Ba$_2$AlSb(010) surface [Amm2, no. 38], t$_{film}$ = 5.2 Å by PBE+D3(BJ) → E$_{vac}$ − E$_{VBM}$ 2.21 eV
orthorhombic silicon phosphide, isolated sheet, layer count 1 by DFT-HSE06 → calculated energy gap 2.65 eV; vs lab value: bulk SiP (Cmc21): band gap = 1.71 eV
thortveitite-type magnesium pyroarsenate(110) surface, t$_{film}$ = 15.5 Å by HSE03 → E$_{vac}$ − E$_{VBM}$ 8.74 eV
MoTe$_2$ (molybdenum ditelluride), isolated sheet by DFT-r2SCAN → electron work function 4.68 eV
InGaAsP [Pmc21], (010) surface, 7.2 Å film by DFT-PBE → mean nearest-neighbour distance 2.498 Å, film thickness t from the outermost nuclear positions 5.221 Å, shortest interatomic distance 2.462 Å
1T-SnSSe, isolated sheet, layer count 1 by r2SCAN+D3(BJ) (remark: doubtful) → conduction band minimum below the vacuum level 5.36 eV
zinc-blende tin carbide(110) surface, slab thickness 7.2 Å, H-passivated by DFT-PBE → conduction band minimum below the vacuum level 2.56 eV
Cd$_4$S$_3$Se [P3m1, no. 156], neutral $\mathrm{V_{S}}$ (site 3 of 3), 32-atom supercell, referenced to the pure elements by DFT (LDA) → formation enthalpy 2.82 eV
Co$_2$B (dicobalt boride) [I4/mcm, no. 140], (101) facet, t$_{film}$ = 4.8 Å by DFT-PBE → specific surface energy 2.68 J/m^2
MgAuF3 [Pm-3m] by PET-MAD-S 1.6 (machine-learned potential) → volume per atom 12.2 Å^3/atom
BeCdSSe(11-20) surface [R3m, no. 160], t$_{film}$ = 3.9 Å by DFT-PBE → E$_{vac}$ − E$_{VBM}$ 6.25 eV
RuNiCu [I4mm], (110) surface, 7.3 Å film by DFT-r2SCAN → net magnetic moment μ 0.64 μ_B/atom
antifluorite sodium oxide(111) surface, t$_{film}$ = 9.6 Å by DFT-PBEsol → mean nearest-neighbour distance 2.396 Å, film thickness t from the outermost nuclear positions 8.013 Å, shortest interatomic distance 2.395 Å
HfTi$_3$Si$_8$ [C222, no. 21], $\mathrm{Ge_{Si}}$ (next to 5 Si and 5 Ti), 1/24 substitution by DFT-r2SCAN → cell parameter a 4.852 Å, b-axis lattice constant 8.641 Å, lattice parameter c 8.344 Å, mean dopant-site bond length (CN = 10) 2.717 Å, change in cell volume per atom 0.515 %
TiMoCo$_2$Si$_2$ [Pmn2$_1$, no. 31] by revPBE → mean density of states in a window of roughly ±0.4 eV centred on E$_F$ 0.665 states/eV per atom
SnCuO2 [P4mm], sheet, 2 layers by PBE+U+D3 (remark: doubtful) → mean density of states in a window of roughly ±0.2 eV centred on E$_F$ 0.287 states/eV per atom